Rb₂Sn₂O₃ (space group R-3m) by DFT (PBEsol) -> ρ_calc 4.724 g/cc, average nearest-neighbor distance ⟨dNN⟩ 2.340 Å, lattice parameter a 6.114 Å, c 14.87 Å, mean separation ⟨d⟩ between rubidium and its 6 closest neighbors 3.050 Å [observed: a = 6.086, c = 15.101 Å (diffraction)]
PtAs₂ (platinum diarsenide) (space group P-3m1), (11-20) facet, d_slab = 3.6 Å by DFT (PBE) -> near-Fermi-level density of states (DOS, window half-width ≈ 0.2 eV) 0.430 states/eV per atom
Ti₅SiN₈ (space group I-4), neutral hydrogen in an interstitial position (Hᵢ), calculated in a cell of 28 atoms by DFT (r2SCAN) -> largest displacement of a host atom 0.121 Å
CSi3 (space group P3m1), neutral Si vacancy (next to 3 C), 36-atom cell, Si-rich by DFT (LDA) (remark: doubtful: it includes the strain energy of another functional's geometry) -> energy of formation 0.04 eV
In (indium metal), (001) film, roughly 13 angstroms thick by DFT (PBEsol) -> computed energy gap 0.00 eV
LiAlO₂ (lithium metaaluminate) (space group P4₁2₁2) by MACE-MPA-0 (machine-learned potential) -> heat of formation -2.87 eV/atom [observed: formation enthalpy -1190 kJ/mol (298 K, Kubaschewski's thermochemical tables)]
TaNb₃ (space group Fm-3m) by DFT (r2SCAN) -> bulk modulus B0 182 GPa
β-Sn3N4 (space group P63/m) by DFT (r2SCAN) (remark: doubtful) -> orientationally averaged effective hole mass (harmonic average) 2.354 mₑ
HfZr₄N₅ (space group R-3m), oxygen atom occupying a nitrogen lattice site (ON) (site 3 of 3), O doping level: 6.67% by DFT (PBE) -> near-Fermi-level density of states (DOS, window half-width ≈ 0.4 eV) 0.341 states/eV per atom
Ca₂N (calcium subnitride) (space group R-3m), (11-20) facet, d_slab = 7.2 Å by DFT (PBE) -> average nearest-neighbor distance ⟨dNN⟩ 2.242 Å, film thickness (nucleus to nucleus) 5.428 Å, shortest nearest-neighbor distance 2.194 Å
CsRbLu₂Se₄ (space group C2/m) by DFT (PBE) -> V/N 31.0 Å³ per atom
Y₂GeSiO₇ (space group Cm) by DFT (PBEsol) -> orientationally averaged effective hole mass (harmonic average) 2.869 mₑ, shear modulus (VRH average) 51.80 GPa, Young's modulus (Voigt–Reuss–Hill average) 137.6 GPa, largest normal-mode wavenumber at the simulation cell's Brillouin-zone center 1010 1/cm, Poisson's ratio (Voigt–Reuss–Hill average) 0.328, longitudinal wave speed cL in a polycrystal 6.806 km s⁻¹